{"compound": "SrSiV2O8", "space_group": "P-3m1", "method": "HSEsol", "remark": "doubtful: the cell's symmetry or starting geometry may have kept it from a lower structure", "calculated smallest direct gap [eV]": 4.438}
{"compound": "B1 indium nitride", "system": "-2.4% biaxial strain parallel to (001)", "method": "SevenNet-l3i5 (machine-learned potential)", "remark": "without LO-TO splitting", "highest zone-center phonon [cm-1]": 353, "experimental value": "InN (F-43m): highest zone-centre phonon 457 cm⁻¹ (film, Raman scattering)"}
{"compound": "AlRh2W", "space_group": "P4/mmm", "method": "LDA", "density of states within about 0.2 eV of the Fermi level [states/eV per atom]": 0.301, "mean Fermi velocity [10⁵ m/s]": 6.151, "shear modulus (Hill average) [GPa]": 153.4, "Young's modulus (Hill average) [GPa]": 388.5, "elastic constant C11 [GPa]": 526.6, "elastic constant C12 [GPa]": 119.0}
{"compound": "BiMgKI6", "space_group": "P312", "system": "+1.5% biaxial strain parallel to (0001)", "method": "r2SCAN", "remark": "doubtful", "electron effective mass [m_e]": 1.11}
{"compound": "D023 Pd3Mn", "method": "vdW-DF-C09", "remark": "not the ground state", "magnetic moment [μB/atom]": 1.1}
{"compound": "AuSrO2", "space_group": "C2/m", "method": "HSE06", "shortest distance from Sr to its first shell of neighbours [Å]": 2.578, "longest distance from Sr to its first shell of neighbours [Å]": 2.610}
{"compound": "Ni3In4Sn", "space_group": "P4mm", "system": "+2.25% uniaxial strain along [110], other dimensions held", "method": "r2SCAN", "mean distance to the nearest neighbour [Å]": 2.759, "shortest distance from Sn to its first shell of neighbours [Å]": 2.723, "longest distance from Sn to its first shell of neighbours [Å]": 2.763}
{"compound": "AlNiLa2O6", "space_group": "R-3", "method": "MACE-MPA-0 (machine-learned potential)", "shear modulus (Hill average) [GPa]": 37.62, "Young's modulus (Hill average) [GPa]": 103.9, "elastic constant C11 [GPa]": 221.8, "elastic constant C12 [GPa]": 108.8, "elastic constant C13 [GPa]": 93.09, "elastic constant C33 [GPa]": 285.2}